Hg₂SSe (P3m1, No. 156), at the lattice parameters of Cd₂SSe by DFT-PBE (remark: without LO-TO splitting) → highest Γ-point phonon frequency 239 cm^-1
WMoSe4, sheet, +1% biaxial strain in its plane by DFT-PBE (remark: without LO-TO splitting) → highest Γ-point phonon frequency 329 cm^-1
α-titanium (P6₃/mmc, No. 194), [0001]–[1-100] shear strain: +5.4% by PET-MAD-S 1.6 (machine-learned potential) (remark: without LO-TO splitting) → highest Γ-point phonon frequency 192 cm^-1
Y₂AlGaO₆ (R3, No. 146) by MACE-MPA-0 (machine-learned potential) (remark: without LO-TO splitting) → highest Γ-point phonon frequency 638 cm^-1
SnSiO₄ (Cmmm, No. 65), -0.5% (001) biaxial strain by DFT-PBEsol (remark: without LO-TO splitting) → highest Γ-point phonon frequency 838 cm^-1
YPbPI₂ (P-6m2, No. 187) by PET-OMAD-S+D3(BJ) (machine-learned potential) (remark: without LO-TO splitting) → highest Γ-point phonon frequency 374 cm^-1
anatase titanium(IV) oxide (I4₁/amd, No. 141), relaxed from C2/c by DFT-PBEsol (remark: without LO-TO splitting) → highest Γ-point phonon frequency 621 cm^-1; vs experiment: highest zone-centre phonon 639 cm⁻¹ (anatase, powder, Raman)
SiGe (P3m1, No. 156), +1.6% (0001) biaxial strain by DFT-PBEsol (remark: without LO-TO splitting) → highest Γ-point phonon frequency 467 cm^-1; vs experiment: Si0.5Ge0.5 (diamond-type random alloy, Fd-3m): highest zone-centre phonon 490 cm⁻¹ (film, 300 K, Raman scattering)
SnFCl (P4/nmm) by DFT-r2SCAN (remark: without LO-TO splitting) → highest Γ-point phonon frequency 290 cm^-1
elemental silicon-II, -1.2% uniaxial strain parallel to [110] by PET-OMAD-S (machine-learned potential) (remark: without LO-TO splitting) → highest Γ-point phonon frequency 351 cm^-1; vs experiment: unstrained Si (diamond cubic, Fd-3m): highest zone-centre phonon 520 cm⁻¹ (single crystal, micro-Raman)
hexagonal indium mononitride, -0.5% (11-20) biaxial strain by SevenNet-l3i5+D3(BJ) (machine-learned potential) (remark: without LO-TO splitting) → highest Γ-point phonon frequency 570 cm^-1; vs experiment: InN (F-43m): highest zone-centre phonon 457 cm⁻¹ (film, Raman scattering)
trigonal tellurium by r2SCAN+rVV10+SOC (remark: without LO-TO splitting) → highest Γ-point phonon frequency 134 cm^-1; vs experiment: highest zone-centre phonon 144 cm⁻¹ (crystalline tellurium (helical chains), Raman spectroscopy)